First-principles data

DFT-PBEsol predicts that strontium aluminum selenide (Sr2Al2Se5) (Ima2, orthorhombic) has a calculated smallest direct gap of 0.485 eV.
PET-OMat-S (machine-learned potential) predicts that HfCo2Al5 intermetallic (I4/mmm, tetragonal) (remark: without LO-TO splitting) has a highest zone-center phonon frequency of 377 cm⁻¹.
SevenNet-0 (machine-learned potential) gives CaCu3PdZn2 intermetallic (Fmm2, orthorhombic) (+0.8% (001) biaxial strain) an energy relative to the unstrained cell of 0.740 meV/atom and a mean in-plane stress, positive in tension of 0.920 GPa.
r²SCAN+rVV10 predicts that Co6CuAg intermetallic (Pmm2, orthorhombic) has a net magnetic moment of 1.42 μB per atom.
rVV10 predicts that C6H14N2Te10 (P-1, triclinic) (remark: without LO-TO splitting) has a highest zone-center phonon frequency of 2947 cm⁻¹.
SevenNet-l3i5 (machine-learned potential) gives LaIrAl intermetallic (P-62m, hexagonal) a volume of 21.1 Å³ per atom.
As measured, PtNi3 (Pm-3m) has a saturation moment per atom of 0.415 μB (Cu3Au type, 0 K, ordered state). DFT (LDA) predicts that L12 PtNi3 (Pm-3m, cubic) has a net magnetic moment of 0.55 μB per atom.
rev-vdW-DF2 gives tungsten tin sulfide (WSnS4) (Cm, monoclinic) a density of states within about 0.2 eV of the Fermi level of 0.348 states/eV per atom.
DFT-PBEsol predicts that strontium hafnium antimonide (SrHfSb2) (R-3m, rhombohedral) has a formation energy of -0.76 eV per atom.
rVV10 predicts that MoPtSe2Te2 (P-3m1, trigonal) has a volume of 24.5 Å³ per atom.
mBEEF predicts that thallium iron fluoride (Tl2FeF5) (P4/mmm, tetragonal) has a largest spin moment on one atom of 4.233 μB.
WC predicts that SrCa4Ag5 intermetallic (P4/mmm, tetragonal) has a volume of 25.0 Å³ per atom.
DFT-r2SCAN gives plutonium telluride (PuTe) (Pm-3m, cubic) (remark: doubtful) a shear modulus (Hill average) of 31.93 GPa, a Young's modulus (Hill average) of 81.66 GPa, an elastic constant C11 of 97.50 GPa, an elastic constant C12 of 43.42 GPa, an elastic constant C44 of 35.69 GPa and a Poisson's ratio (Hill average) of 0.279.
DFT-r2SCAN gives aluminum selenide (Al2Se3) (Pna2_1, orthorhombic) a hole mass (harmonic mean over directions) of 0.400 m_e.
DFT-HSE06 predicts that Cu4Hg2SiGeS4Se4 (P1) (-2.4% biaxial strain in the (010) plane) has a longest distance from Hg to its first shell of neighbours of 2.662 Å and a strain normal to the (010) plane of 1.839 %.
DFT (LDA) gives Ca6AlFeO2 (Fm-3m) (remark: doubtful: it includes the strain energy of another functional's geometry) a formation energy of -1.23 eV per atom.
DFT-PBEsol predicts that V5CrFe4 (P4/mmm) has a largest spin moment on one atom of 0.938 μB, a magnetocrystalline anisotropy (positive for an easy axis) of 0.000 meV/atom and a magnetocrystalline anisotropy per volume (positive for an easy axis) of -0.001 MJ/m³.
PBEsol+SOC predicts that Ni3Zn3Ga2 (Pmmm) has a density of states within about 0.2 eV of the Fermi level of 0.450 states/eV per atom.
SevenNet-0 (machine-learned potential) predicts that Sc2PtAl4Pb2 (I4/mmm) has a lowest optical phonon at the zone centre (negative if imaginary) of 30.15 cm⁻¹.
DFT-PBEsol gives magnesium lanthanum yttrium oxide (Mg2La3YO8) (Amm2, orthorhombic) an onset of strong absorption (10 per μm) of 4.594 eV, a reflectance at 589 nm of 15.59 %, a refractive index at 589 nm of 2.305, an extinction coefficient at 589 nm of 0.000, a refractive index at 193 nm of 2.526 and an extinction coefficient at 193 nm of 1.179.
Measurements on unstrained Fe3Ga (Pm-3m) find a = 3.679 Å (diffraction). DFT-PBEsol predicts that L12 Fe3Ga (Pm-3m) (-2.25% uniaxial strain along [111]) has a lattice constant a of 3.584 Å, a density of 8.564 g/cm³, a mean distance to the nearest neighbour of 2.511 Å, a shortest distance from Fe to its first shell of neighbours of 2.511 Å, a longest distance from Fe to its first shell of neighbours of 2.557 Å and a mean transverse strain of 0.514 %.
DFT (LDA) predicts that PF3 (P63) (at 2 GPa) (remark: doubtful) has a hole mass (harmonic mean over directions) of 9.209 m_e.
DFT-r2SCAN predicts that Cu2CdSiSe2Te2 (C2) (on the lattice of Cu2CdSiS2Te2) has a median energy of the optical transitions of 4.340 eV.
RPA@r²SCAN predicts that zirconium sulfide (ZrS) (P4/nmm, tetragonal) (remark: doubtful: it includes the strain energy of another functional's geometry) has a formation energy of -1.71 eV per atom.
DFT-PBEsol predicts that indium iron cobalt nitride (In2FeCo9N3) (P-3m1, trigonal) has a formation energy of -0.13 eV per atom.
DFT-PBEsol predicts that FeNi5Pd intermetallic (Imm2, orthorhombic) has a density of states within about 0.2 eV of the Fermi level of 1.299 states/eV per atom, a spin polarisation near the Fermi level of -75.06 % and a largest spin moment on one atom of 2.784 μB.
DFT (LDA) predicts that cesium scandium sulfide (CsScS2) (R-3m, rhombohedral) has a mean electron effective mass of 0.51 electron masses.
DFT-r2SCAN gives MgHg5SeTe5 (P3m1) (-1.5% uniaxial strain along [1-100]) a lattice constant a of 4.544 Å, a lattice constant c of 22.49 Å, a density of 7.121 g/cm³, a mean distance to the nearest neighbour of 2.791 Å, a shortest distance from Mg to its first shell of neighbours of 2.685 Å and a longest distance from Mg to its first shell of neighbours of 2.812 Å.
DFT-r2SCAN gives calcium rhodium cobalt phosphide (CaRhCoP2) (I-4m2, tetragonal) (remark: doubtful: it includes the strain energy of another functional's geometry) a formation energy of -0.91 eV per atom.
SevenNet-0 (machine-learned potential) predicts that BaRuO4 (I41/a) (remark: not the ground state) has a volume of 17.4 Å³ per atom.
DFT-r2SCAN predicts that Sc5In3 intermetallic (P6_3/mcm, hexagonal) (remark: doubtful: it includes the strain energy of another functional's geometry) has a formation energy of -0.47 eV per atom.
DFT-r2SCAN predicts that cobalt platinum nickel silicide (CoPtNiSi3) (Pmm2, orthorhombic) (+1% (100) biaxial strain) has a volume of 13.5 Å³ per atom.